Computed values

DFT-PBEsol gives FePdNi (#44) (-3% uniaxial strain along [010]) an electronic density of states near the Fermi level (within about 0.2 eV) of 0.709 states/eV per atom, a mean Fermi speed of 3.692 10⁵ m/s, a spin polarization near EF of -56.60 %, a maximum spin magnetic moment on a single atom of 2.875 μ_B, a strain energy per atom of 2.700 meV atom⁻¹ and a uniaxial stress σ (positive in tension) of -2.014 GPa.
DFT-PBE predicts that AuCd (#62) has an electronic density of states near the Fermi level (within about 0.2 eV) of 0.272 states/eV per atom.
DFT-PBEsol gives PbGe3 (#115) (on the lattice of SnGe3) (remark: doubtful) an electronic density of states near the Fermi level (within about 0.2 eV) of 0.091 states/eV per atom.
DFT-PBE predicts that a sheet of TaS2 has an electronic density of states near the Fermi level (within about 0.2 eV) of 0.771 states/eV per atom and an average in-plane Young's modulus of the sheet of 103.4 N/m.
DFT-PBE gives L10 AuAg (+1% biaxial strain in the (100) plane) an electronic density of states near the Fermi level (within about 0.2 eV) of 0.252 states/eV per atom, a mean Fermi speed of 11.38 10⁵ m/s, a strain energy per atom of 1.970 meV atom⁻¹ and a half-trace of the in-plane stress tensor (compression negative) of 1.814 GPa.
SCAN gives WMoN2 (P63/mmc) (+3% uniaxial strain along [1-100], other dimensions held) an electronic density of states near the Fermi level (within about 0.2 eV) of 0.342 states/eV per atom.
DFT-PBEsol predicts that AgCu2Al3 (Fmm2) (+0.8% biaxial strain in the (001) plane) has an electronic density of states near the Fermi level (within about 0.2 eV) of 0.305 states/eV per atom, a strain energy per atom of 0.964 meV atom⁻¹ and a half-trace of the in-plane stress tensor (compression negative) of 1.324 GPa.
DFT-PBE predicts that CrNiAs (#189) (+2.25% shear strain between [11-20] and [1-100]) has an electronic density of states near the Fermi level (within about 0.2 eV) of 0.528 states/eV per atom, a spin polarization near EF of 49.07 % and a maximum spin magnetic moment on a single atom of 2.610 μ_B. Experiment gives unstrained CrNiAs (P-62m) an ordered moment of 1.25 μB (powder, for Cr, neutron diffraction).
DFT (LDA) gives WMo (#67) (at 12 GPa) an electronic density of states near the Fermi level (within about 0.2 eV) of 0.557 states/eV per atom and a mean Fermi speed of 7.590 10⁵ m/s.
DFT (LDA) gives NbSTe (#187) (on the lattice of TiSTe) an electronic density of states near the Fermi level (within about 0.2 eV) of 1.125 states/eV per atom.
rVV10 predicts that PtPbSi (#216) has an electronic density of states near the Fermi level (within about 0.2 eV) of 0.433 states/eV per atom and a mean Fermi speed of 7.997 10⁵ m/s.
r²SCAN+rVV10 gives SbB3N2P2 (#6) (at 20 GPa) an electronic density of states near the Fermi level (within about 0.2 eV) of 0.176 states/eV per atom.
DFT-PBEsol predicts that Pd5InAs (#123) (-1.5% biaxial strain in the (001) plane) has an electronic density of states near the Fermi level (within about 0.2 eV) of 0.146 states/eV per atom, a strain energy per atom of 6.243 meV atom⁻¹ and a half-trace of the in-plane stress tensor (compression negative) of -4.058 GPa.
DFT-PBE gives Sc2TlPAs2 (#187) an electronic density of states near the Fermi level (within about 0.2 eV) of 0.322 states/eV per atom.
DFT (r2SCAN) gives 9R lithium (#166) (+1% uniaxial strain along [0001]) an electronic density of states near the Fermi level (within about 0.2 eV) of 0.460 states/eV per atom, a mean Fermi speed of 8.390 10⁵ m/s, a strain energy per atom of -0.178 meV atom⁻¹ and a uniaxial stress σ (positive in tension) of 0.022 GPa.
DFT-PBE predicts that Ta2SiGe (#71) has an electronic density of states near the Fermi level (within about 0.2 eV) of 0.475 states/eV per atom and a mean Fermi speed of 6.628 10⁵ m/s.
DFT-PBE gives aluminum (#225) an electronic density of states near the Fermi level (within about 0.2 eV) of 0.382 states/eV per atom and a mean Fermi speed of 15.10 10⁵ m/s.
DFT-PBEsol predicts that ZrNb4C2N3 (#160) (+0.8% biaxial strain in the (0001) plane) has an electronic density of states near the Fermi level (within about 0.2 eV) of 0.409 states/eV per atom, a strain energy per atom of 2.049 meV atom⁻¹ and a half-trace of the in-plane stress tensor (compression negative) of 3.740 GPa.
DFT-PBE predicts that SnNbGe2 (#25) has an electronic density of states near the Fermi level (within about 0.2 eV) of 0.395 states/eV per atom and a mean Fermi speed of 3.530 10⁵ m/s.
DFT (LDA) predicts that ScBN2 (C2/m) (+1.2% biaxial strain in the (001) plane) has an electronic density of states near the Fermi level (within about 0.2 eV) of 0.120 states/eV per atom.
DFT-PBEsol predicts that W7Nb (P-4m2) (-0.8% uniaxial strain along [100]) (remark: doubtful) has an electronic density of states near the Fermi level (within about 0.2 eV) of 0.444 states/eV per atom.
DFT-PBEsol predicts that Sr2Hf2SiCl5 (Immm) (+1% biaxial strain in the (010) plane) has an electronic density of states near the Fermi level (within about 0.2 eV) of 0.256 states/eV per atom, a strain energy per atom of 0.789 meV atom⁻¹ and a half-trace of the in-plane stress tensor (compression negative) of 0.804 GPa.
revPBE+SOC gives simple cubic germanium an electronic density of states near the Fermi level (within about 0.2 eV) of 0.489 states/eV per atom and a mean Fermi speed of 13.95 10⁵ m/s.
DFT (r2SCAN) gives PtNiAlAs (#31) (+1.5% biaxial strain in the (001) plane) an electronic density of states near the Fermi level (within about 0.2 eV) of 0.305 states/eV per atom.
WC gives Zr2HfC3 (#139) (on the lattice of Zr2TaC3) an electronic density of states near the Fermi level (within about 0.2 eV) of 0.140 states/eV per atom.
PBE+D3(BJ) gives WVS3Se (P3m1) an electronic density of states near the Fermi level (within about 0.2 eV) of 0.361 states/eV per atom, a spin polarization near EF of -42.99 % and a maximum spin magnetic moment on a single atom of 0.602 μ_B.
DFT (LDA) predicts that YAu2Tl (#225) (at 1 GPa) has an electronic density of states near the Fermi level (within about 0.2 eV) of 0.446 states/eV per atom and a mean Fermi speed of 8.512 10⁵ m/s.
r²SCAN+rVV10 gives CuAl2 (I4/mmm) (on the lattice of RuAl2) an electronic density of states near the Fermi level (within about 0.2 eV) of 0.393 states/eV per atom and a mean Fermi speed of 10.29 10⁵ m/s.
SCAN gives Hf2Nb2TiC5 (#107) (at 2 GPa) an electronic density of states near the Fermi level (within about 0.2 eV) of 0.255 states/eV per atom.
DFT-PBEsol gives In3Ga2N4As (#44) an electronic density of states near the Fermi level (within about 0.2 eV) of 0.083 states/eV per atom.
optB86b-vdW predicts that TaZrTe4 (#10) (on the lattice of TaPtTe4) has an electronic density of states near the Fermi level (within about 0.2 eV) of 0.599 states/eV per atom.
DFT-PBE predicts that CuSnAl2S5 (#156) (at 2 GPa) has an electronic density of states near the Fermi level (within about 0.2 eV) of 0.322 states/eV per atom.